Simulation summary

| Formula | Symmetry | Case | Theory | Remark | Ionization energy [eV] | measured |
|---|---|---|---|---|---|---|
| LuWO4Cl | P4/nmm | (001) surface | r²SCAN | - | 8.45 | - |
| monoclinic Hf2Ta4Rh5Ir2Sb7(001) surface | C2, no. 5 | - | r²SCAN | - | 4.27 | - |
| molybdenite (MoS2) | P6_3/mmc, no. 194 | (0001)-oriented surface | r2SCAN+rVV10 | - | 5.71 | MoS2 (2H monolayer, P63/mmc): ionisation energy = 6.02 eV (monolayer, UPS) |
| cubic NaTbS2(100) surface | Fd-3m, no. 227 | - | r²SCAN | 4f levels left out | 5.36 | - |
| rutile SnO2(110) surface | P4_2/mnm, no. 136 | - | r²SCAN | - | 7.68 | SnO2 (P42/mnm): ionisation energy = 8.6 eV |
| zircon-type DyVO4(100) surface | - | - | r²SCAN | 4f levels left out | 7.59 | - |
| AgAlS2 | R-3m | (01-12) surface | r2SCAN+rVV10 | - | 6.33 | - |
| cubic RbBaBiTeO6(110) surface | F-43m, no. 216 | - | r2SCAN+rVV10 | - | 5.72 | - |
| orthorhombic Nb2O5(001) surface | Pmmn, no. 59 | - | r2SCAN+rVV10 | - | 9.02 | Nb2O5 (phase not stated): ionisation energy = 7.79 eV |
| hexagonal CoAlO3(0001) surface | P6_3/mmc, no. 194 | NM calculation | r²SCAN | - | 6.51 | - |
| BeS | R3m | (11-20) surface | r²SCAN | - | 6.82 | - |
| tetragonal PbO(112) surface | I4_1/a, no. 88 | - | r²SCAN | - | 4.93 | - |
| tetragonal K2CeHgF8(112) surface | P4/n, no. 85 | - | r²SCAN | - | 7.03 | - |
| orthorhombic CsAgCdS2(010) surface | Cccm, no. 66 | - | r2SCAN+rVV10 | - | 3.07 | - |
| orthorhombic KBaB6Se(100) surface | C222_1, no. 20 | - | r²SCAN | - | 1.38 | - |
| cubic Na6Sn2(BO3)4(SO4) | Fd-3, no. 203 | (100)-oriented surface | r²SCAN | - | 5.39 | - |